r2SCAN run on tetragonal intermetallic Zr2TiAg [P4/mmm] finished: average volume per atom = 20 Å³ per atom
PET-MAD-S 1.6 (machine-learned potential) run on rhombohedral cesium scandium oxide (CsScO2) [R-3m] finished: average volume per atom = 16 Å³ per atom
MACE-MPA-0 (machine-learned potential) run on cubic tin sulfide (SnS2) [Fd-3m] finished: average volume per atom = 24 Å³ per atom
r2SCAN run on BaAgGe3 [Fmm2] finished: average volume per atom = 23 Å³ per atom
r2SCAN run on Ru3IrGa4 [Im-3m] finished: average volume per atom = 14 Å³ per atom
r2SCAN run on HfPb2GeO8 [Cmm2] finished: average volume per atom = 12 Å³ per atom
HSE06 run on trigonal magnesium lanthanum nickel phosphide (MgLaNi2P2) [P-3m1], (11-20)-plane biaxial strain: -1.5% finished: average volume per atom = 16 Å³ per atom
PBE0 run on tetragonal indium gallium arsenide (In4GaAs5) [I-4] finished: average volume per atom = 27 Å³ per atom
r2SCAN+SOC run on monoclinic potassium silver aluminum fluoride (KAgAlF6) [C2] finished: average volume per atom = 16 Å³ per atom
r2SCAN run on Na3As-type Na3Sb finished: average volume per atom = 29 Å³ per atom [observed: volume = 29.48 Å³/atom (diffraction)]
LDA run on monoclinic Al4AsSbBi2 [P2/m] finished: average volume per atom = 23 Å³ per atom
PET-MAD-S 1.6 (machine-learned potential) run on rhombohedral barium lead telluride (BaPbTe2) [R-3m] finished: average volume per atom = 39 Å³ per atom
PBEsol run on Ca2NiAuIn4 [Amm2] finished: average volume per atom = 22 Å³ per atom
r2SCAN+SOC run on InBSb2 [R3m] finished: average volume per atom = 25 Å³ per atom
rMS-RPBEl run on tetragonal intermetallic In2NiCu [P4/mmm] finished: average volume per atom = 16 Å³ per atom
MACE-MPA-0 (machine-learned potential) run on tetragonal La2PdZnAs2O2 [P-4m2], uniaxial [100] strain of +0.8% finished: average volume per atom = 18 Å³ per atom